First-principles data

CaAl in Cmcm, No. 63 by DFT-r2SCAN -> solar absorptance of a flat surface 38 %, LSPR quality factor −ε′/ε″ (λ = 633 nm) 0.57, optical reflectance for 633 nm light 63 %, light transmittance τv of a layer of thickness 10 nm under daylight illumination 34 %, 633 nm reflectivity contrast between light polarizations 2 points, ωp,mid/ωp,max (principal values) 0.48
Fe3Pd2Zn in P-3m1, No. 164 by DFT-PBE -> calculated density 9.13 g/cm³, energy relative to competing phases 150 meV per atom, cohesive energy Ec 3.95 eV atom⁻¹, DOS(EF) 0.84 per eV per atom
Na11Si6As5Te22 in C2, No. 5 by r²SCAN+rVV10 -> formation energy per atom -0.47 eV atom⁻¹
Ca5Si2N6 in C2/m, No. 12 by DFT-r2SCAN -> atomic volume 14.1 Å^3/atom; vs experimental value: volume 14.34 Å³/atom (293 K, diffraction)
RbAgSe4 in P212121, No. 19 by r²SCAN+rVV10 -> theoretical VBM–CBM gap 1.36 eV; vs experimental value: band gap 1.58 eV (optical diffuse reflectance)
AgAuS in C2/m, No. 12 by r²SCAN, on the structure from PBEsol, of the electrons alone, at long wavelengths -> n (r²SCAN) 3.162, birefringence calculated with r²SCAN 0.065
KCuZrS3 in Cmcm, No. 63 by DFT-PBE -> atomic volume 22.1 Å^3/atom
lithium potassium molybdate in Cc, No. 9 by DD-r²SCANH with spin-orbit coupling -> DD-r2SCANH minimum direct gap minus fundamental gap 0.02 eV
CaY2CBr4 in P-3m1, No. 164 by DFT-r2SCAN -> magnetic moment per atom 0.00 μB/atom
Pr6O7Se2 in P31m, No. 157 by DFT-HSE06 (remark: 4f levels left out) -> theoretical min. direct gap 4.15 eV
KInTe2 in I4/mcm, No. 140 by r²SCAN+rVV10 -> effective mass of electrons 0.30 m0
Tl2Sr2U3O12 in R-3m, No. 166 by DFT-HSE06 -> theoretical VBM–CBM gap 3.29 eV
Ba2YPaO6 in Fm-3m, No. 225 by r²SCAN+rVV10 -> magnetic moment per atom 0.00 μB/atom
NaGaS2 in I4/mcm, No. 140 by DFT-r2SCAN -> theoretical VBM–CBM gap 3.15 eV
Li2Zn2In3P5 in I-4m2 by r²SCAN+rVV10 -> calculated density 4.37 g/cm³, cohesive energy Ec 3.15 eV atom⁻¹
2H-tungsten diselenide by optB86b-vdW -> calculated density 9.17 g/cm³, energy relative to competing phases -553 meV per atom; vs experimental value: density 9.32 g/cm³
AgO in F-43m by DFT-r2SCAN (remark: the magnetic order is undecided) -> magnetic moment per atom 0.45 μB/atom
ScTi2N3 in I4/mmm, No. 139 by DFT-PBEsol -> resistivity of a square wire of width 8 nm at room temperature 30.0 uOhm cm
thallium(I) thiocyanate in R3m, No. 160 by DFT-r2SCAN -> atomic volume 27.5 Å^3/atom
Pt3CdAl2 in P6/mmm, No. 191 by DFT-r2SCAN -> theoretical VBM–CBM gap 0.00 eV
Sr2Cd2P2Te in R-3m, No. 166 by r²SCAN+rVV10 -> calculated density 5.15 g/cm³, cohesive energy Ec 3.40 eV atom⁻¹
CuTeSe in Pmn21, No. 31 by r²SCAN+rVV10 -> formation energy per atom -0.09 eV atom⁻¹
SrCd(SeCN)4 in P-1 by DFT-r2SCAN -> electronic dielectric constant 3.48, wavenumber of the lowest optical phonon at the Γ point 26 1/cm, highest zone-centre phonon wavenumber with the longitudinal-optical (LO) correction 2187 1/cm
Cs3BaF5 in P-6m2, No. 187 by r²SCAN, of the electrons alone, at long wavelengths -> index of refraction (n) 1.528, double refraction 0.021
Zr3Zn in I4/mmm by DFT-r2SCAN -> formation energy per atom -0.12 eV atom⁻¹
K5Te3 in I4/m, No. 87 by r²SCAN+rVV10 -> atomic volume 37.0 Å^3/atom; vs experimental value: volume 37.56 Å³/atom (diffraction)
Y2CBr2 in P-3m1, No. 164, temperature: 300 by Boltzmann equation in r²SCAN+rVV10 -> average lattice thermal conductivity at room temperature from the Boltzmann transport equation with r2SCAN 7.20 W m⁻¹ K⁻¹, smallest principal value of the lattice thermal conductivity tensor at room temperature from the Boltzmann transport equation with r²SCAN 1.29 W m⁻¹ K⁻¹, lattice thermal conductivity anisotropy κ_max/κ_min at room temperature (dispersion-corrected r2SCAN) 7.9, mean phonon Γ/ω (r2SCAN+vdW, 300 K) 1.7 %, off-diagonal fraction κOD/κL at room temperature (BTE, r2SCAN) 1 %
LiSi2P5 in C2/m, No. 12, temperature: 300 by Boltzmann equation in r²SCAN+rVV10 -> average lattice thermal conductivity at room temperature from the Boltzmann transport equation with r2SCAN 13.96 W m⁻¹ K⁻¹
La2YbPd2 in Cmmm, No. 65 by DFT-r2SCAN -> magnetic moment per atom 0.00 μB/atom
LaZn2P2 in P-3m1, No. 164 by DFT-r2SCAN -> r2SCAN electron-phonon resistivity at room temperature in the lowest-resistivity direction 35.20 uOhm cm
Sr8Cu3In4N5 in Immm, No. 71 by r²SCAN+rVV10 -> lowest of the three principal plasma energies 0.51 eV, solar absorptance of a flat surface 57 %, LSPR quality factor −ε′/ε″ (λ = 1064 nm) 0.00, optical reflectance for 1064 nm light 32 %, light transmittance τv of a layer of thickness 10 nm under daylight illumination 32 %, 1064 nm reflectivity contrast between light polarizations 15 points
Ga2Br3Cl in Cm by r²SCAN+rVV10 -> formation energy per atom -0.94 eV atom⁻¹